Simulation summary

Ba3Al2HfO8 (barium aluminum hafnium oxide) [Cm, monoclinic] by SevenNet-0 (machine-learned potential) -> volume per atom 13.8 Å3/atom
K3Na2Cl5 (potassium sodium chloride) [Immm, orthorhombic] by PET-MAD-S 1.6 (machine-learned potential) -> volume per atom 27.4 Å3/atom
rock-salt titanium(III) nitride, uniaxial strain ε = -2% along [001] by rSCAN -> volume per atom 9.4 Å3/atom [experiment: unstrained TiN (Fm-3m): volume 9.49 Å³/atom (diffraction)]
bixbyite gallium sesquioxide, pressurized to 5 GPa by PET-OMAD-S (machine-learned potential) -> volume per atom 9.8 Å3/atom [experiment: Ga2O3 (C2/m) at ambient pressure: volume 10.44 Å³/atom (273 K, diffraction)]
In2NAs [Pmn21, orthorhombic], under biaxial strain of +2.4% in the (001) plane by PBE -> volume per atom 22.3 Å3/atom
KAsCO [R3m, rhombohedral] by PBEsol -> volume per atom 27.5 Å3/atom
antifluorite sodium monoxide, uniaxial strain ε = +2.4% along [111] by LDA -> volume per atom 13.3 Å3/atom [experiment: unstrained Na2O (Fm-3m): volume 14.25 Å³/atom (diffraction)]
tantalum monoarsenide (TaAs) [I41md, tetragonal], under biaxial strain of +1.5% in the (110) plane by PET-OMat-S (machine-learned potential) -> volume per atom 18.0 Å3/atom
SiGe [Pmma, orthorhombic], under biaxial strain of +3% in the (010) plane by MACE-MPA-0 (machine-learned potential) -> volume per atom 22.6 Å3/atom
omega-titanium by PW91 -> volume per atom 17.1 Å3/atom [experiment: Ti (P63/mmc): volume 17.66 Å³/atom (diffraction)]
intermetallic CaMg2Bi2 [P-3m1, trigonal] by PET-OMat-S (machine-learned potential) -> volume per atom 30.9 Å3/atom [experiment: volume 29.57 Å³/atom (173 K, diffraction)]
SbGaSe2Te [R3m, rhombohedral] by r2SCAN+D3(BJ) -> volume per atom 26.4 Å3/atom